Formula & Symmetry & Theory & Remark & Cell volume per atom [Å³ per atom] & measured \\
\hline
L12 ScPt$_3$ & Pm-3m, #221 & r2SCAN & - & 15.7 & volume 15.45 Å³/atom (diffraction) \\
low-temperature argyrodite Ag$_8$SnSe$_6$ & - & r2SCAN & it relaxed far from the starting structure & 23.3 & volume 22.80 Å³/atom (diffraction) \\